Computed values

| Formula | Space group | System | Theory | Remark | Result | lab value |
|---|---|---|---|---|---|---|
| YScN<sub>2</sub> | C2/m | - | DFT (PBEsol) | - | energy of formation -1.94 eV/atom | - |
| RbMgBi | P4/nmm | - | DFT (r2SCAN) | - | elastic constant C33 28.59 GPa; elastic constant C44 8.50 GPa; Poisson's ratio (Hill average) 0.240; longitudinal speed of sound in a polycrystal 2.748 km/s; transverse speed of sound in a polycrystal 1.607 km/s; elastic Debye temperature 160.7 K | - |
| AgHfS<sub>2</sub> | R3m | - | DFT (PBEsol) | - | density of states within about 0.2 eV of the Fermi level 0.371 states/eV per atom; mean Fermi velocity 5.181 10⁵ m/s | - |
| LuTaO<sub>4</sub> (lutetium orthotantalate) | I-4m2 | - | DFT-LDA | - | hole mass (harmonic mean over directions) 2.857 m_e; shear modulus (Hill average) 47.42 GPa; Young's modulus (Hill average) 131.4 GPa; elastic constant C11 404.8 GPa; elastic constant C12 102.8 GPa | - |
| ScBr<sub>2</sub> | Fm-3m | - | DFT (PBE) | - | energy of formation -1.29 eV/atom | - |
| alpha-germanium(IV) nitride | - | - | PET-OMat-S (machine-learned potential) | - | energy of formation -0.11 eV/atom | Ge3N4 (phase not stated): formation enthalpy -15.1 kcal/mol, or -0.0935 eV/atom (298 K) |
| CuGaS<sub>2</sub> (copper gallium disulfide) | P3m1 | - | DFT (r2SCAN) | doubtful: the average over energy may be far from the value at the Fermi level itself, and can even change the other way | density of states within about 0.2 eV of the Fermi level 0.094 states/eV per atom | - |
| AlN | Fm-3m | - | DFT (PBE) | - | calculated band gap 4.36 eV | AlN (wurtzite, P63mc): band gap 6.2 eV (300 K, direct) |
| In<sub>4</sub>Ga<sub>4</sub>P<sub>5</sub>As<sub>3</sub> | Cm | -0.8% uniaxial deformation along [010] | DFT (PBE) | - | longest distance from As to its first shell of neighbours 2.633 Å; mean transverse strain 0.191 % | - |
| LaLuO<sub>3</sub> (lanthanum lutetium oxide) | P-3m1 | - | DFT (r2SCAN) | - | calculated band gap 3.71 eV | LaLuO3 (perovskite, Pnma): optical gap 5.6 eV |
| In<sub>2</sub>AlAs<sub>2</sub>Sb | Imm2 | +2.4% equibiaxial strain in (010), other strain components zero | DFT (PBEsol) | - | energy relative to the unstrained cell 11.87 meV/atom; mean in-plane stress, positive in tension 2.799 GPa | - |
| wurtzite aluminium arsenide | - | +3% (0001) biaxial strain | PBE+D2 | - | volume 23.5 Å³/atom | unstrained AlAs (F-43m): volume 22.67 Å³/atom (diffraction) |
| CaPbRu<sub>2</sub>O<sub>6</sub> | P4/mmm | - | DFT (PBE) | - | energy of formation -1.32 eV/atom | - |
| In4YSc3N8 | P3m1 | -1% biaxial strain in the (11-20) plane | DFT (PBEsol) | - | mean electron mass 0.20 m_e | - |
| AsSbSTe2 | - | sheet | HSE06+D3(BJ) | doubtful: the k-points may have missed a band edge, or a crossing of bands | electron affinity 4.63 eV | - |
| TaNbSe3 | P21/m | - | PET-MAD-S 1.6 (machine-learned potential) | - | volume 20.7 Å³/atom | - |